r²SCAN+rVV10 gives CsBiMgSe₃ (cesium bismuth magnesium selenide) (Cmcm) a cell volume per atom of 32 Å3/atom.

r²SCAN gives the Sc-Fe compound ScFe₂ (Fd-3m) a site magnetic moment (max.) of 2.46 Bohr magnetons, a magnetization of 0.89 T, an absolute spin polarisation at the Fermi level of 31 % and an E(lowest non-FM order) − E(FM) of 151 meV per magnetic atom. As measured, ScFe2 (P63/mmc) has a net moment of 0.773 μB/atom (at 4 K, from magnetisation isotherms, on a powder).

HSE06 gives GdV₂O₄ (gadolinium vanadium oxide) (Imma) a calculated E_gap of 1.3 eV.

r²SCAN+U gives Sr₁₆AgNi₁₅O₄₈ (strontium silver nickel oxide) (P1) a shear modulus of 48 GPa and a modulus of elasticity in tension of 124 GPa.

r²SCAN predicts that AgUF₆ (silver uranium fluoride) (P4₂/mcm) has a D_calc of 5.99 g/cc, an energy relative to the most stable decomposition products of -55 meV atom⁻¹ and a cohesive energy of the solid of 4.88 eV atom⁻¹.

r²SCAN+U gives Ba8Ca8Mo7TeF56 (P1) (remark: the magnetic order is undecided) a site magnetic moment (max.) of 1.74 Bohr magnetons, a magnetization of 0.21 T and an E(lowest non-FM order) − E(FM) of 0.0 meV per magnetic atom.

the study of adsorption in HSE06+D4 (starting from r²SCAN's structures) gives a (001) slab of Gd₅Y₃O₁₂ (gadolinium yttrium oxide) (I2₁2₁2₁) a HSE06-D4 adsorption energy of OH of -1.60 eV.

HSE06 predicts that Ba₂La₂Se₅ (barium lanthanum selenide) (Pnma) has a calculated direct band gap of 2.19 eV and a calculated band gap including spin-orbit coupling of 2.11 eV.

r²SCAN gives LuNiBC (P4/nmm) a D_calc of 9.38 g/cc, an energy relative to the most stable decomposition products of -44 meV atom⁻¹, a cohesive energy of the solid of 6.34 eV atom⁻¹ and a DOS(EF) of 0.16 per eV per atom.

PBEsol predicts that the Hf-Cu-Ga compound HfCuGa (P6₃/mmc) has a bulk elastic modulus of 142 GPa.

r²SCAN+rVV10 gives AlV3O9 (C2/c) a calculated E_gap of 2.7 eV.

r²SCAN+rVV10 gives a neutral Sb-site vacancy in YSb₃S₆ (P2₁/m) (remark: unsure) a ΔM_tot per vacancy of 0.00 Bohr magnetons.

r²SCAN gives the Y-Zr-Pb compound YZrPb (P4/nmm) a shear modulus of 36 GPa and a modulus of elasticity in tension of 94 GPa.

r²SCAN gives the Y-Ni-Cu compound YNi₄₇Cu₁₆ (I4/mmm) a bulk elastic modulus of 196 GPa.

r²SCAN gives yttrium hafnate pyrochlore a separation between the STH level and the top of the valence band of 1.84 eV, an energy gain upon hole self-trapping of 0.59 eV and a STH level depth on oxygen of 1.84 eV.

r²SCAN gives a (010) slab of NbRuB (niobium ruthenium boride) (Cmcm) (remark: on (010), next to Ru) a r²SCAN barrier height ΔE‡ for dissociating adsorbed H₂O of 0.65 eV, a r²SCAN transition state energy for dissociative chemisorption of H₂O of -0.257 eV and a r2SCAN dissociative adsorption energy of H₂O (adjacent fragments) of -1.71 eV.

HSEsol gives Al₂SnO₄ (aluminum tin oxide) (Ama2) a calculated direct band gap of 4.60 eV, a D_calc of 4.09 g/cc and an energy relative to the most stable decomposition products of 120 meV atom⁻¹.

r²SCAN predicts that interstitial P in Ni4GeSi3 (P21/m) has a partial atomic volume of a single added P atom of 19.9 Å³ and a Δμ_tot of the cell upon incorporation of a single P atom of 0.00 Bohr magnetons.

r²SCAN gives ordered In₀.₅Ga₀.₅As₀.₅P₀.₅ (R3m) a heat of formation of -0.4 eV atom⁻¹.

r²SCAN+rVV10 predicts that a (0001) slab of TlDyS₂ (thallium dysprosium sulfide) (R-3m) (remark: 4f levels left out) has an ionization energy of 4.5 eV.

HSE06 gives Cs₂LiNbO₄ (cesium lithium niobium oxide) (Cmc2₁) a calculated direct band gap of 5.83 eV and a calculated band gap including spin-orbit coupling of 5.81 eV.

r²SCAN predicts that Ge₅Se₆ (C2/m) has a D_calc of 5.54 g/cc, an energy relative to the most stable decomposition products of 113 meV atom⁻¹, a cohesive energy of the solid of 3.29 eV atom⁻¹ and a DOS(EF) of 0.38 per eV per atom.

the study of a defect in DD-RSH-CAM (with r²SCAN's lattice and size correction) predicts that the Al interstitial in MgZn₂S₃ (magnesium zinc sulfide) (Cmc2₁) has a donor ionisation energy EC − ED calculated with DD-RSH-CAM of 0.88 eV, an EA − E_VBM of the defect (DD-RSH-CAM) of 3.86 eV and a DD-RSH-CAM depth of the defect's deepest level from the nearer band edge of 2.07 eV.

DD-r²SCANH with spin-orbit coupling gives Ag₂MgSnSe₄ (silver magnesium tin selenide) (I-42m) an offset of the lowest direct gap above the band gap computed with DD-r²SCANH of 0.00 eV.

r²SCAN gives an ordered Mg₀.₅Zn₀.₅O(10-10) slab (P3m1) a surface energy γ of 1.3 J/m2.

r²SCAN+U predicts that SrBi3Fe3TiO12 (R3) has a shear modulus of 53 GPa and a modulus of elasticity in tension of 137 GPa.

the study of doping limits (r²SCAN+rVV10, against HSE06's band edges) gives Ca₇TeBr₁₂ (R-3) an n-type doping limit below the conduction band minimum of -0.121 eV and a p-type Fermi level limit above Ev of 1.49 eV.

r²SCAN gives a rock-salt potassium iodide(100) slab an ionization energy of 6.0 eV. Experiment gives KI (Fm-3m) an ionisation energy of 7.19 eV (photoelectric threshold).

r²SCAN+rVV10 gives Hf4ZnIn10Al (P4mm) a cell volume per atom of 21 Å3/atom.

r²SCAN gives LaNi₅Si₃ (lanthanum nickel silicide) (Cmcm) a D_calc of 6.84 g/cc, an energy relative to the most stable decomposition products of -51 meV atom⁻¹, a cohesive energy of the solid of 5.28 eV atom⁻¹ and a DOS(EF) of 0.42 per eV per atom.

HSE06 gives AgCd₂InS₄ (silver cadmium indium sulfide) (Pmn2₁) a calculated direct band gap of 1.89 eV and a calculated band gap including spin-orbit coupling of 1.89 eV.

band alignment in G0W0 (on r²SCAN's bands) predicts that the (010) surface of CaBiO3 (P21/c) (remark: about 0.8 eV more on a face of like energy; the crystal distorts in a learned potential) has an E_CBM − E(H⁺/H₂) at pH 7 (G0W0, vacuum energy scale) of 0.19 eV.